{"compound": "trigonal TaNbSeSTe2", "space_group": "P3m1", "system": "1 + 1 superlattice", "method": "rev-vdW-DF2", "formation energy [eV atom⁻¹]": -0.68}
{"compound": "orthorhombic W2TiRuIr4", "space_group": "Pmm2", "system": "1 + 1 superlattice", "method": "DFT (PBEsol)", "D_calc [g/cm³]": 18.48, "average distance from each atom to its closest neighbor [Å]": 2.690, "unit-cell parameter a [Å]": 2.750, "lattice parameter b [Å]": 8.815, "c-axis lattice parameter [Å]": 4.764, "mean nearest-neighbour (NN) distance of ruthenium for a coordination number of 12 [Å]": 2.718}
{"compound": "CdHg2Zn3Se3S3", "space_group": "Cm", "system": "1 + 1 superlattice", "method": "mBJ", "average electron effective mass [m₀]": 0.17}
{"compound": "cubic cobalt metal (Co)", "space_group": "Fm-3m", "method": "DFT (PBEsol)", "net spin moment [μB/atom]": 1.68, "expt.": "net moment 1.75 μB/atom (extrapolated to 0 K, by extrapolation from cubic alloys)"}
{"compound": "BiSbSe3", "system": "two-dimensional crystal, two layers, parallel, Se over a deeper Se", "method": "PBE+D3(BJ)", "remark": "doubtful", "EA [eV]": 5.05}
{"compound": "HfSi2C3", "space_group": "P63mc", "method": "SCAN", "hole effective mass mh* harmonically averaged over directions [m₀]": 0.516}
{"compound": "tungsten(IV) sulfide (WS2)", "system": "two-dimensional crystal, two layers, turned 180°, S over W", "method": "HSEsol", "VBM depth below vacuum [eV]": 5.71}
{"compound": "zirconium disulphide (ZrS2)", "system": "two-dimensional crystal", "method": "rev-vdW-DF2", "remark": "doubtful: it includes the strain energy of another functional's geometry", "formation energy [eV atom⁻¹]": -1.63}
{"compound": "MnBi2Te4", "system": "two-dimensional crystal, two layers, turned 180°, Te over Bi", "method": "DFT (LDA)", "net spin moment [μB/atom]": 0.71}
{"compound": "PtTe2", "system": "sheet, two layers, parallel, Te over Te", "method": "PBE+D3(BJ)", "EA [eV]": 4.17}
{"compound": "CdHgZn2Se2Te2", "space_group": "Pm", "system": "1 + 1 superlattice", "method": "DFT (r2SCAN)", "hole effective mass mh* harmonically averaged over directions [m₀]": 0.165}
{"compound": "InTe", "system": "sheet, two layers, parallel, Te over a hollow", "method": "PBE+D3(BJ)", "remark": "doubtful", "VBM depth below vacuum [eV]": 4.99}